r²SCANh gives LaGaTe2 (lanthanum gallium telluride) (#11) a volume of 29.9 Å³/atom.

r²SCAN gives Ca2AuCd5 intermetallic (#38) (spin polarization neglected) a volume of 24.0 Å³/atom.

r²SCAN gives perovskite CaSnO3 a volume of 12.4 Å³/atom. Measurements on CaSnO3 (Pnma) find a volume of 12.42 Å³/atom (diffraction).

r²SCAN gives La5CuBi3 (P63/mcm) a volume of 31.7 Å³/atom.

HSE06 gives ceria (CeO2) a volume of 13.1 Å³/atom. Experimentally, it has a volume of 13.19 Å³/atom (295 K, diffraction).

r²SCAN+U gives CuVO(SeO3)2 (#14) a volume of 13.6 Å³/atom. Measurements on it find a volume of 13.36 Å³/atom (diffraction).

r²SCAN+rVV10 gives KNbO3 (Amm2) a volume of 12.9 Å³/atom. In the lab, it shows a volume of 12.94 Å³/atom (diffraction).

r²SCAN gives Bi6TeO12 (#148) a volume of 15.6 Å³/atom.

HSE06 predicts that AgCu2NbSe4 (silver copper niobium selenide) (#111) has a volume of 25.8 Å³/atom.

r²SCAN predicts that Sr4V4O11 (C2/m) has a volume of 13.1 Å³/atom.

r²SCAN+rVV10 gives Sc3PbB (scandium lead boride) (#221) a volume of 20.2 Å³/atom. Experiment gives it a volume of 19.75 Å³/atom (diffraction).

r²SCAN predicts that Ta5GeSi2 (#140) has a volume of 16.0 Å³/atom.

r²SCAN+rVV10 gives MgHgTeSe (R3m) a volume of 30.5 Å³/atom.

r²SCAN+D4 gives Sb2S (#164) a volume of 27.6 Å³/atom.

HSE06 gives La4Ge3 (lanthanum germanide) (#220) a volume of 29.7 Å³/atom.

PBEsol predicts that ThMg (P4/nmm) has a volume of 27.2 Å³/atom.